DFT results

Task: estimate the r2SCAN result for Rb3Ba4AgHf4Nb4O24 (P-43m) (temperature: 300).
Answer: lattice thermal conductivity along c at 300 K by the Boltzmann equation in r2SCAN 3.77 W/(m K)

Task: estimate the r2SCAN result for a (1 0 1)-oriented tetragonal Bi2 O7 Ti2 surface (No. 92).
Answer: surface energy 0.77 J/m²

Q: What does r2SCAN, for the best-conducting or the mean polarisation give for hexagonal C2 Mg1 Re1 (No. 194) (wavelength: 633, thickness: 10)?
A: The energy of the lowest plasmon for the best-conducting or the mean polarisation is 1.25 eV.

Task: estimate the r2SCAN result for NiS (Pm-3m).
Answer: volume 14.6 Å³ per atom
When NiS (R3m) is measured, the volume is 14.02 Å³/atom (diffraction).

Task: estimate the r2SCAN+rVV10 result for Hf3Te2 (I4/mmm).
Answer: energy of formation -0.71 eV per atom

Task: estimate the HSE06 result for half-Heusler ZrRuTe.
Answer: calculated least direct gap 1.75 eV

Task: estimate the r2SCAN result for the (01-15) surface of VB3 (R-3m).
Answer: surface energy 2.86 J/m²

Task: estimate the r2SCAN+rVV10 result for orthorhombic ordered Ga₀.₂Al₀.₈As (No. 36).
Answer: bulk modulus 77 GPa

Task: estimate the r2SCAN result for Ti4NbC3N2 (R-3m).
Answer: volume 10.1 Å³ per atom

Task: estimate the DD-r2SCANH with spin-orbit coupling result for rhombohedral Ga1 Li1 O6 Ti2 (No. 146).
Answer: calculated band gap 5.40 eV

Task: estimate the r2SCAN0 result for triclinic As1 Ba2 K1 O12 Rb2 W2 (No. 2).
Answer: calculated least direct gap 6.58 eV, density 4.54 g/cm³ and energy above competing phases 40 meV/atom

Q: What does PBEsol give for Mg3Rh4Al (Im-3m)?
A: The shear modulus is 82 GPa and the Young's modulus is 207 GPa.

Task: estimate the r2SCAN result for monoclinic Ho1 Li1 Mg1 N4 W1 (No. 7).
Answer: largest coupling of a longitudinal thickness vibration 38.0 %, largest longitudinal piezoelectric strain coefficient 153.8 pC/N, largest longitudinal piezoelectric stress coefficient 2.52 C/m², largest transverse coefficient e31,f of a clamped film 3.82 C/m², largest longitudinal piezoelectric voltage coefficient 282.7 mV m/N and largest harvesting figure e31,f²/ε 59.2 GPa

Q: What does Boltzmann equation in r2SCAN give for rhombohedral Be1 S2 Zn1 (No. 160) (temperature: 300)?
A: The mean lattice thermal conductivity at 300 K by the Boltzmann equation in r2SCAN is 26.32 W/(m K), the lattice thermal conductivity in r2SCAN at 300 K in the worst direction is 22.7 W/(m K), the ratio of the best direction's lattice thermal conductivity to the worst's at 300 K by the Boltzmann equation in r2SCAN is 1.24, the mean width of the phonons, as a share of their frequency, at 300 K by the Boltzmann equation in r2SCAN is 0.80 % and the share of the lattice thermal conductivity that is tunnelling between modes at 300 K by the Boltzmann equation in r2SCAN is 0.00 %.

Q: What does r2SCAN+rVV10 give for monoclinic B3 Cu1 I2 Li1 N3 (No. 3)?
A: The energy of formation is -1.13 eV per atom.

Task: estimate the r2SCAN result for a (0001)-oriented trigonal P1 Si1 surface (No. 164).
Answer: surface energy 0.03 J/m²